| Formula | Symmetry | System | Method | Remark | Result | measured |
|---|---|---|---|---|---|---|
| K2Hf4Zr2C3O6 | C2/m | - | r2SCAN | - | elastic shear modulus 72 GPa; tensile modulus 179 GPa | - |
| LiBiAl6V8O32 | R3 | - | r2SCAN+rVV10 | - | magnetic moment 0.0 μB/atom | - |
| Ti9C6Sb2Cl4 | C2/m | - | r2SCAN | - | ρ_calc 4.85 g/cc; formation energy with respect to competing phases 150 meV/atom; E_coh per atom 5.72 eV per atom; density of states at the Fermi level 0.39 per eV per atom | - |
| Ca3Ag2Ga9 | Immm | - | OFR2 | - | magnetic moment 0.0 μB/atom | - |
| Zn5Ni24MnO30 | C2/m | - | r2SCAN+U | - | ρ_calc 6.76 g/cc; formation energy with respect to competing phases 23 meV/atom | - |
| CoNb8O9 | Pmmm | - | r2SCAN | - | magnetic moment 0.0 μB/atom | - |
| (001) Li4Ru6Ga2Al5 surface | I4/mmm | - | r2SCAN+rVV10 | - | surface energy γ 0.6 J/m2 | - |
| tetragonal Cu3AsS4 | - | - | HSE06 | - | magnetic moment 0.0 μB/atom | - |
| NaOH·H2O | P2_1/c | - | r2SCAN+rVV10 | - | calculated band gap Eg 4.7 eV | - |
| Pt5In3 | Cmmm | neutral point defect V_Pt, platinum chemical potential at its upper limit | r2SCAN | - | E_form 0.7 eV | - |
| Ag6Ta5TeF36 | Pm | - | r2SCAN | - | ρ_calc 5.57 g/cc; formation energy with respect to competing phases 13 meV/atom; E_coh per atom 4.65 eV per atom | - |
| Sr10Ce2Cu3O6N6 | C2/m | - | r2SCAN | the magnetic order is undecided | magnetic moment 0.0 μB/atom | - |
| (101) Ag4PbMg13In2Te20 surface | I-4 | - | r2SCAN | may be polar | surface energy γ 0.4 J/m2 | - |
| Ni4Ta2O9 | P-3c1 | (0001) surface | r2SCAN | - | surface energy γ 1.2 J/m2 | - |
| Th3ZrO8 | Pm-3m | - | r2SCAN | - | magnetic moment 0.0 μB/atom | - |
| BaLaF5 | P63/mmc | - | r2SCAN+U | - | formation energy from the elements -4.3 eV per atom | - |
| B2SeS | P2/m | - | HSE06+D3 | - | calculated smallest valence-to-conduction band separation at the same k-point 2.80 eV; bandgap calculated with spin–orbit coupling (SOC) 2.46 eV; ρ_calc 3.85 g/cc; formation energy with respect to competing phases 18 meV/atom | - |
| Ag4TiSnS6 | P3 | - | r2SCAN | - | calculated smallest valence-to-conduction band separation at the same k-point 0.47 eV; bandgap calculated with spin–orbit coupling (SOC) 0.31 eV | - |
| Si4O5(BO3)2 | P1 | - | r2SCAN+rVV10 | - | formation energy from the elements -2.9 eV per atom | - |
| CsTa12Ge3C6Se6 | P-62m | - | r2SCAN | - | magnetic moment 0.0 μB/atom | - |
| La3Au3Sb4 | I-43d | - | r2SCAN | - | elastic shear modulus 40 GPa; tensile modulus 102 GPa | - |
| RuIrTe4 | P21/c | (010) surface | r2SCAN+rVV10 | - | workfunction 4.6 eV | - |
| GaAl(BO3)2 | R-3 | - | r2SCANh | - | magnetic moment 0.0 μB/atom | - |
| W7S30 | P1 | - | HSE06+D3 | - | calculated band gap Eg 2.4 eV | - |
| TaNb4C5 | Immm | - | r2SCAN | - | formation energy from the elements -0.6 eV per atom | - |
| calcium subnitride | R-3m | - | r2SCAN+rVV10 | - | mean atomic volume 24 A^3/atom | volume 24.02 Å³/atom (298 K, diffraction) |
| Hg3Bi4Sb2 | P-1 | - | r2SCAN+rVV10 | - | compression modulus 26 GPa | - |
| Ba2LaN2 | R-3m | - | r2SCAN+rVV10 | - | ρ_calc 5.40 g/cc; formation energy with respect to competing phases 19 meV/atom; E_coh per atom 4.66 eV per atom; density of states at the Fermi level 0.43 per eV per atom | - |
| BaMg15Zn16Te32 | F222 | - | HSEsol | - | magnetic moment 0.0 μB/atom | - |
| Heusler Ru2HfSn | Fm-3m | pair: Hf Sn | PET-MAD, in a cluster expansion on structures that the potential relaxed and DFT didn't | - | critical temperature for disordering predicted by a machine-learned interatomic potential's cluster expansion 3370 K; T for full site disorder (MLIP-based CE) 3710 K; fraction of antisite defects at 1000 K (ML potential cluster expansion) 0.0 %; chemical ordering energy from a cluster expansion fitted to a machine-learning potential 109 meV/atom | - |
| tungstia | Pmn2_1 | - | r2SCAN+U | - | magnetic moment 0.0 μB/atom | - |
| CsNi20N4 | Cmmm | (010) surface | RPBE | - | H adsorption energy (RPBE) 0.12 eV | - |